L10 PtZn; MS2; density of states within about 0.2 eV of the Fermi energy: 0.227 states/eV per atom; average vF: 11.09 10⁵ m/s
ordered Ba0.5Sr0.5RuO3 [P4/mmm]; WC; density of states within about 0.2 eV of the Fermi energy: 0.508 states/eV per atom; spin polarization near EF: 3.26 %; highest spin moment of any atom: 1.220 μB
B2 CoAl [Pm-3m]; DFT (r2SCAN); density of states within about 0.2 eV of the Fermi energy: 0.346 states/eV per atom; melting temperature Tm: 2380 K [experimental value: melting point = 1918 K]
CuAl2 [I4/mmm]; rVV10; density of states within about 0.2 eV of the Fermi energy: 0.348 states/eV per atom; average vF: 11.38 10⁵ m/s
HfMoCN [R3m]; DFT (PBEsol); density of states within about 0.2 eV of the Fermi energy: 0.369 states/eV per atom; average vF: 5.393 10⁵ m/s
AlBP2 [P-3m1], under 6 GPa; PBE+D3(BJ); density of states within about 0.2 eV of the Fermi energy: 0.282 states/eV per atom
PdFe [P4/mmm], keeping the NiFe lattice; DFT (PBE); density of states within about 0.2 eV of the Fermi energy: 0.538 states/eV per atom; average vF: 5.388 10⁵ m/s; spin polarization near EF: -34.21 %; highest spin moment of any atom: 2.661 μB [experimental value: unstrained PdFe (alloy, Fm-3m): ordered moment = 2.85 μB (for Fe)]
MoSi2-type Hf2Cu, [001] axis strained uniaxially by +2.4%; DFT (r2SCAN); density of states within about 0.2 eV of the Fermi energy: 0.449 states/eV per atom; average vF: 4.129 10⁵ m/s; E_strain: 3.768 meV atom⁻¹; σ (uniaxial, tension positive): 2.608 GPa
Mo2PtAg [Pmm2]; DFT (PBE); density of states within about 0.2 eV of the Fermi energy: 0.631 states/eV per atom; average vF: 3.644 10⁵ m/s
Hf2Ti2VN5 [I4/mmm]; DFT (LDA); density of states within about 0.2 eV of the Fermi energy: 0.484 states/eV per atom
GaAlNAs [Pmm2]; BLYP; density of states within about 0.2 eV of the Fermi energy: 0.142 states/eV per atom
ordered Sn0.25Si0.25Ge0.5 [P3m1]; rSCAN; density of states within about 0.2 eV of the Fermi energy: 0.050 states/eV per atom
TiCrC2 [R-3m], under biaxial strain of +0.8% in the (11-20) plane; DFT (LDA); density of states within about 0.2 eV of the Fermi energy: 0.489 states/eV per atom; average vF: 2.796 10⁵ m/s
ScNbCS [R3m]; DFT (r2SCAN); density of states within about 0.2 eV of the Fermi energy: 0.274 states/eV per atom; average vF: 3.222 10⁵ m/s
Ge2C [I-4m2]; vdW-DF-cx (remark: doubtful); density of states within about 0.2 eV of the Fermi energy: 0.031 states/eV per atom
PtCd2Zn [P4/mmm], [001] axis strained uniaxially by -1%; DFT (PBEsol); density of states within about 0.2 eV of the Fermi energy: 0.341 states/eV per atom; average vF: 9.696 10⁵ m/s